First-principles data

Compound; Symmetry; System; Theory; Remark; Result; lab value
Ta3W4Ti; Pmm2; -; EAM (force field); -; lowest Γ-point phonon frequency excluding acoustic modes (imaginary reported as negative) 85.46 1/cm; -
Nb5Ag intermetallic; P4/mmm; -; DFT (r2SCAN); -; atomic volume 18.0 Å3/atom; -
Ru3CN2; Amm2; -; rev-vdW-DF2; -; atomic volume 10.7 Å3/atom; -
Nb2VAu9; P-3m1; -; PBEsol+SOC; -; highest atom-resolved orbital moment m_L in absolute value 0.069 Bohr magnetons; -
NaLiGa2Se4 (sodium lithium gallium selenide); I-4; -; PET-OMAD-S+D3(BJ) (machine-learned potential); without LO-TO splitting; ω_max(Γ) 301 1/cm; -
MnAl; Pm-3m; -; DFT (r2SCAN); -; "electronic DOS in a window of about ±0.2 eV centered on the Fermi energy 0.505 states/eV per atom; average v_F 5.535 10⁵ m/s; spin polarization near the Fermi level -42.37 %; highest spin moment of any atom 3.427 Bohr magnetons"; MnAl (τ, P4/mmm): ordered moment = 1.94 μB (for Mn)
MgTaPt2 intermetallic; P4/mmm; -; MS-B86bl; -; enthalpy of formation -0.78 eV/atom; -
SbCoF6; R-3; -; PBEsol+SOC; -; "electronic DOS in a window of about ±0.2 eV centered on the Fermi energy 0.916 states/eV per atom; highest spin moment of any atom 2.569 Bohr magnetons; highest atom-resolved orbital moment m_L in absolute value 0.342 Bohr magnetons"; -
Al4N2PAs; Pmm2; -; MACE-MPA-0 (machine-learned potential); doubtful: it relaxed to a cell whose proportions differ from the given one's by over 8%; atomic volume 15.2 Å3/atom; -
CaZn3Al4 intermetallic; P4/mmm; -; r2SCAN+SOC; -; electronic DOS in a window of about ±0.2 eV centered on the Fermi energy 0.286 states/eV per atom; -
zinc-blende Si0.5Ge0.5; F-43m; (110) in-plane biaxial strain of -1.2%; GFN1-xTB (tight binding); without LO-TO splitting; ω_max(Γ) 347 1/cm; Si0.5Ge0.5 (diamond-type random alloy, Fd-3m): highest zone-centre phonon = 490 cm⁻¹ (film, 300 K, Raman scattering)
Ti4W3Al intermetallic; Pmmm; -; DFT (r2SCAN); -; atomic volume 16.0 Å3/atom; -
CdMg2S3 (cadmium magnesium sulfide); I-4m2; -; PET-OMAD-S (machine-learned potential); -; "C44 25.32 GPa; ν_VRH 0.364; longitudinal sound velocity v_l (polycrystalline) 5.121 km s⁻¹; v_t (polycrystal) 2.367 km s⁻¹; Debye temperature (elastic) 278.2 K"; -
PdPtAgZn; I4/mmm; -; SevenNet-0 (machine-learned potential); without LO-TO splitting; ω_max(Γ) 185 1/cm; -
Ag2HgBr2I2; P1; -; LAK; -; reciprocal of the direction-averaged inverse hole effective mass 0.635 mₑ; -
B-Ta2O5; -; 9 GPa; DFT-PBEsol; -; atomic volume 11.2 Å3/atom; Ta2O5 (Pmmm) at ambient pressure: volume = 12.73 Å³/atom (diffraction)